| Formula | Symmetry | Case | experimental value | Theory | Remark | Result |
|---|---|---|---|---|---|---|
| chalcopyrite silver aluminium telluride | - | +1.6% isotropic strain within the (001) plane | - | PBE | - | lowest optical phonon at the zone centre (negative if imaginary) 31.20 cm⁻¹ |
| Nb2TiCN2 | No. 107 | - | - | PET-OMat-S (machine-learned potential) | - | volume 10.8 Å³ per atom |
| Ti2N2O | No. 9 | - | - | r2SCAN | - | energy of formation -2.13 eV per atom |
| TiZrSi4 | No. 12 | - | - | PBE | - | density of states within about 0.4 eV of the Fermi level 0.263 states/eV per atom |
| Fe2BaP2 | No. 139 | - | volume 18.35 Å³/atom (diffraction) | RPBE | - | volume 18.4 Å³ per atom |
| Mn2Ca3O8 | No. 166 | - | - | SCAN | doubtful: it includes the strain energy of another functional's geometry | energy of formation -2.54 eV per atom |
| Pb2ZrSnO6 | Pmm2 | - | - | LDA | - | energy of formation -2.28 eV per atom |
| cadmium(II) sulfide (CdS) | No. 186 | initial symmetry P63mc | CdS (greenockite, P63mc): formation enthalpy -161.9 kJ/mol (298.15 K) | revPBE+D3(BJ) | doubtful: it includes the strain energy of another functional's geometry | energy of formation -0.68 eV per atom |
| SnPtS4 | P-3m1 | +1.5% biaxial strain in the (0001) plane | - | PBE0 | - | computed band gap 1.76 eV |
| BAlAsSb | P3m1 | - | - | PBE | - | elastic constant C13 27.29 GPa; elastic constant C33 195.1 GPa; elastic constant C44 39.96 GPa; Poisson's ratio (Hill average) 0.219; Vickers hardness (empirical estimate) 8.038 GPa; longitudinal speed of sound in a polycrystal 5.655 km/s |
| MoTiK2O6 | No. 123 | under 15 GPa pressure | - | r2SCAN | - | lattice constant a 3.823 Å; lattice constant c 7.688 Å; density 4.701 g/cm³; mean distance to the nearest neighbour 2.040 Å; shortest distance from O to its first shell of neighbours 1.845 Å; longest distance from O to its first shell of neighbours 1.999 Å |
| HgZnS2 | Cm | +1.6% biaxial strain in the (001) plane | - | PBE | - | computed smallest direct gap 0.433 eV |
| Ti2SrPbO6 | No. 25 | - | - | PBE | - | lowest optical phonon at the zone centre (negative if imaginary) 74.30 cm⁻¹ |
| Ge4SSe2Te | No. 6 | - | - | PET-OMAD-S (machine-learned potential) | doubtful: it includes the strain energy of another functional's geometry | energy of formation -0.18 eV per atom |
| PdAuSn2 | P-3m1 | - | - | rSCAN | - | computed band gap 0.00 eV |
| L10 FeNi | - | -1% isotropic strain within the (001) plane | unstrained FeNi (P4/mmm): volume 11.49 Å³/atom (diffraction) | PBEsol | - | volume 10.7 Å³ per atom |
| BaCaHf2O6 | I4mm | - | - | MACE-MPA-0 (machine-learned potential) | - | volume 14.5 Å³ per atom |
| thortveitite-type cadmium pyroarsenate | - | - | - | r2SCAN | - | computed band gap 2.43 eV |
| cubic SrTiO3 | Pm-3m | at 6 GPa | SrTiO3 (cubic perovskite, Pm-3m) at ambient pressure: band gap 3.3 eV (indirect, approximate) | GW (G₀W₀@PBE) | - | computed band gap 3.40 eV |
| Nb2TaCO2 | No. 8 | +1% axial strain in the [010] direction | - | PET-OMat-S (machine-learned potential) | - | volume 11.5 Å³ per atom |
| beta-germanium(IV) nitride | No. 176 | - | - | PBE+D3(BJ) | - | volume 12.6 Å³ per atom |
| Ti7Nb2 | P-6m2 | +0.8% uniaxial strain along [0001] | - | PBE | - | volume 17.4 Å³ per atom |
| K4AgAuBi2 | C2/m | +1% biaxial strain in the (100) plane | - | r2SCAN | - | lattice constant a 8.151 Å; lattice constant b 10.77 Å; lattice constant c 6.534 Å; density 5.091 g/cm³; mean distance to the nearest neighbour 3.207 Å; shortest distance from Au to its first shell of neighbours 2.761 Å |
| Zn2CdO3 | No. 186 | - | - | optB88-vdW | - | computed smallest direct gap 0.194 eV |